Computed values

crystal; symmetry; case; theory; result; measured
ordered NiSi0.25Ge0.75; I4mm; -; GGA-PBE; density of states within about 0.2 eV of the Fermi level 0.324 states/eV per atom; -
Sc3AlSi; Pm-3m; -; PET-OMat-S (machine-learned potential); formation energy -0.13 eV/atom; -
CaMg2Sb2; P-3m1; constrained to the CaMg2Bi2 lattice; GGA-PBEsol; "elastic constant C13 15.94 GPa; elastic constant C33 58.55 GPa; elastic constant C44 24.53 GPa; Poisson's ratio (Hill average) 0.209; longitudinal speed of sound in a polycrystal 4.199 km/s; transverse speed of sound in a polycrystal 2.546 km/s"; unstrained CaMg2Sb2 (P-3m1): longitudinal speed of sound = 4.33 km/s (polycrystal), transverse speed of sound = 2.716 km/s (polycrystal)
Ag2CuSn; Pmn2_1; -; GGA-PBEsol; "lattice constant a 4.604 Å; lattice constant b 4.976 Å; lattice constant c 5.858 Å; density 9.848 g/cm³; mean distance to the nearest neighbour 2.805 Å; shortest distance from Cu to its first shell of neighbours 2.819 Å"; -